When Sc2Zn2CP2 (P-6m2) (biaxially strained by -3.6% in the (0001) plane) is calculated with PBE, the V/N is 16.1 Å^3/atom.

We ran r2SCAN on K2SnCl6 (P21/c) and found that its V/N is 28.3 Å^3/atom. As measured, K2SnCl6 (P4/mnc) has a volume of 27.61 Å³/atom (diffraction).

We ran PBEsol on scandium aluminum nitride (Sc3AlN4) (P2_1/m) (biaxially strained by -3.6% in the (001) plane) and found that its V/N is 9.9 Å^3/atom.

When intermetallic CoAg2Al3 (P3m1) (-2% axial strain in the [1-100] direction) is calculated with EAM (force field) (remark: doubtful: it relaxed to a cell whose proportions differ from the given one's by over 8%), the V/N is 15.8 Å^3/atom.

When Hg2Cd4Se3Te3 (P3m1) is calculated with PBE, the V/N is 33.7 Å^3/atom.

We ran r²SCAN+rVV10 on lead zirconium titanium oxide (Pb2ZrTiO6) (P4mm) (biaxially strained by +2.4% in the (001) plane) and found that its V/N is 13.7 Å^3/atom.

We ran Stillinger-Weber (force field) on Cd2SeS (R3m) and found that its V/N is 26.2 Å^3/atom.

We ran PBEsol on PdCoOSe (R3m) and found that its V/N is 13.8 Å^3/atom.

We ran PBEsol on WCo3 (Pm-3m) and found that its V/N is 11.2 Å^3/atom. Experiment gives WCo3 (P63/mmc) a volume of 11.69 Å³/atom (diffraction).

When HfAgSn (P-62m) is calculated with r2SCAN, the V/N is 20.6 Å^3/atom.

We ran PET-OMat-S (machine-learned potential) on K3Mo2O7I (P6_3/mmc) and found that its V/N is 20.8 Å^3/atom.

When Al5P2As3 (R3m) is calculated with RPBE, the V/N is 23.1 Å^3/atom.

We ran PBE on InAlN2 (P3m1) and found that its V/N is 13.3 Å^3/atom.

We ran PET-OMat-S (machine-learned potential) on cobalt hafnium fluoride (CoHfF6) (Fm-3m) and found that its V/N is 16.6 Å^3/atom.

When intermetallic LaAl6 (Pm-3m) is calculated with PBEsol, the V/N is 31.2 Å^3/atom.

When barium strontium titanium oxide (Ba2SrTi3O9) (Amm2) is calculated with rigid-ion Morse (force field) (remark: doubtful), the V/N is 12.6 Å^3/atom.

When Pb2SSe (R-3m) is calculated with TPSS, the V/N is 28.0 Å^3/atom.

When barium titanium zirconium oxide (Ba3Ti2ZrO9) (Cmmm) is calculated with MACE-MPA-0 (machine-learned potential), the V/N is 13.9 Å^3/atom.

When α-Sn (pressurized to 4 GPa) is calculated with PET-OMAD-S (machine-learned potential), the V/N is 32.1 Å^3/atom. Measurements on Sn (Fd-3m) at ambient pressure find a volume of 34.19 Å³/atom (diffraction).

When zirconium molybdenum telluride (ZrMo3Te8) (Pm) (+1.2% axial strain in the [001] direction) is calculated with rVV10, the V/N is 27.4 Å^3/atom.

When Sc3AlO6 (R32) is calculated with PBEsol, the V/N is 10.8 Å^3/atom.

When CuAlO2 (R-3m) is calculated with SevenNet-0 (machine-learned potential), the V/N is 9.3 Å^3/atom. Experimentally, it has a volume of 10.04 Å³/atom (diffraction).

We ran PBE on 2H-CuGaO2 (P6_3/mmc) (biaxially strained by +1.5% in the (0001) plane) and found that its V/N is 11.7 Å^3/atom. Experimentally, unstrained CuGaO2 (R-3m) has a volume of 11.32 Å³/atom (diffraction).

We ran r2SCAN on orthorhombic SrRuO3 and found that its V/N is 12.1 Å^3/atom. Experiment gives it a volume of 12.08 Å³/atom (diffraction).